Computed values

Compound  Symmetry  System  measured  Functional  Remark  Result
VPd5  Cmmm  (010) surface, 22.8 Å film  -  HISS  -  electronic DOS in a window of about ±0.2 eV centered on the Fermi energy 0.384 states/eV per atom; spin polarization P close to the Fermi level 41.30 %; maximum site-projected spin moment 2.036 μB
Sc3ZnGa3Ge2  P-62m, #189  -  -  PET-OMat-S (machine-learned potential)  -  Voigt–Reuss–Hill shear modulus 34.04 GPa; Young's modulus (Voigt–Reuss–Hill average) 89.09 GPa; stiffness matrix element C11 125.6 GPa; stiffness matrix element C12 73.02 GPa; stiffness matrix element C13 38.60 GPa; stiffness matrix element C33 146.5 GPa
SrAu2Al2  P4/nmm, #129  -  -  GGA-PBEsol  -  electronic DOS in a window of about ±0.2 eV centered on the Fermi energy 0.436 states/eV per atom
SnCoGe  F-43m, #216  In-for-Ge substitution, 1/8 substitution  -  GGA-PBEsol  -  electronic DOS in a window of about ±0.4 eV centered on the Fermi energy 0.626 states/eV per atom
ThRh2B2C  I4/mmm  Ga substituting for B, 1 in 10  -  HSE06 hybrid DFT  -  electronic DOS in a window of about ±0.4 eV centered on the Fermi energy 0.154 states/eV per atom
TiCuAl2  P1, #1  neutral Cu vacancy, simulation box of 36 atoms  -  HSE12s  -  electronic DOS in a window of about ±0.4 eV centered on the Fermi energy 0.542 states/eV per atom
Ga3Al3P2As4  Pmm2  -  -  SG4  -  calculated largest energy gap near the Fermi level 1.198 eV; calculated energy gap between occupied and unoccupied states 1.198 eV
ScRhCuSi2  I-4m2, #119  -  -  PET-OMAD-S (machine-learned potential)  -  Voigt–Reuss–Hill shear modulus 51.09 GPa; Young's modulus (Voigt–Reuss–Hill average) 137.1 GPa; stiffness matrix element C11 173.4 GPa; stiffness matrix element C12 109.6 GPa; stiffness matrix element C13 130.7 GPa; stiffness matrix element C33 250.3 GPa
AgCNS  Pnnm, #58  Ge-for-N substitution, 1/8 substitution  AgCNS (C2/c): band gap 3.4 eV (powder, nanostructure, diffuse reflectance)  HSE06 hybrid DFT  -  calculated largest energy gap near the Fermi level 1.229 eV; calculated energy gap between occupied and unoccupied states 1.187 eV; net spin magnetisation per cell 1 μB; maximum site-projected spin moment 0.181 μB
InAlPSb  P3m1, #156  neutral Sb-on-P antisite defect, pure-element reservoirs, 36-atom supercell  -  PET-OMat-S (machine-learned potential)  -  E_form 0.22 eV
tristrontium dibismuthide (11-20) surface  P-3m1, #164  slab thickness = 14.1 Å  -  SCAN+rVV10  doubtful: it includes the strain energy of another functional's geometry  γ_surf 0.62 J m⁻²
MgAc2O4 (100) surface  I4/mmm, #139  slab thickness = 7.9 Å  -  r²SCAN+D4  -  CBM depth below vacuum 1.24 eV
ordered Hf0.5Zr0.5Ga3  P4/mmm, #123  neutral Ga vacancy (next to 8 Ga and 4 Hf), pure-element reservoirs, 32-atom supercell  -  PET-OMAD-S (machine-learned potential)  -  E_form 0.41 eV
PdCr2Te4  I41/amd, #141  neutral Te-on-Cr antisite defect, simulation box of 28 atoms  -  GGA-PBEsol  -  electronic DOS in a window of about ±0.4 eV centered on the Fermi energy 0.469 states/eV per atom; spin polarization P close to the Fermi level 22.71 %; net spin magnetisation per cell 17.54 μB; maximum site-projected spin moment 2.789 μB
SrLa4Pt4 (100) surface  I4/m, #87  slab thickness = 9.5 Å  -  HSE06 hybrid DFT  -  vacuum work function 2.91 eV
V4O2H7F  P1, #1  -  -  vdW-DF2  doubtful: it includes the strain energy of another functional's geometry  E_mix (ref. V2OF4 and V2OH4, both C2/c) 16.20 meV atom⁻¹